Formula	Symmetry	Case	measured	Method	Result
NaSe	P63/mmc, No. 194	-	-	hybrid DFT (HSE06)	cell volume per atom 25 Å3/atom
pyrite IrO2	-	H substitutional on O, 1 of 16 replaced	-	DFT (r2SCAN)	ΔE_sub 3.0 eV
cubic perovskite BaTiO3	-	-	volume = 13.61 Å³/atom (diffraction)	DFT (r2SCAN)	cell volume per atom 13 Å3/atom
InAl2PAs2	P3m1, No. 156	Hg substitutional on Al (site 4 of 4), 1 of 16 replaced	-	WC	theoretical largest spacing between adjacent energy levels near the Fermi level 0.790 eV; theoretical energy gap between occupied and unoccupied states 0.000 eV